DFT results

Compound; Symmetry; System; Method; Remark; Result; measured
molybdenum copper boride (Mo₂CuB₂); Immm; -; optPBE-vdW; doubtful: it includes the strain energy of another functional's geometry; E_form -0.22 eV per atom; -
Al₂GaN₂P; I4̄m2; -; DFT (r2SCAN); -; volume per atom 13.6 Å³ per atom; -
yttrium diboride; I4/mmm; -; OFR2; -; volume per atom 15.4 Å³ per atom; YB2 (P6/mmm): volume = 12.12 Å³/atom (diffraction)
Na4H4TeS3; Cm; -; hybrid DFT (HSE06); -; mean first-shell distance at the Na site 2.869 Å; -
HfV3Ru4; P4/mmm; -; MACE-MPA-0 (machine-learned potential); -; minimum optical phonon frequency ω_min at the Γ point (imaginary modes negative) 88.17 cm^-1; -
Sr₂AsCl; R3̄m; +1% biaxial strain parallel to (0001); DFT-LDA; -; theoretical E_gap 1.05 eV; -
Ir-Pt compound Ir₅Pt₃; P4/mmm; pressure: 5 GPa; DFT (r2SCAN); -; minimum optical phonon frequency ω_min at the Γ point (imaginary modes negative) 51.51 cm^-1; -
Ti6GaAs2; P-62m; -; DFT (PBEsol); without LO-TO splitting; highest-frequency Γ mode without LO–TO splitting 343 cm^-1; -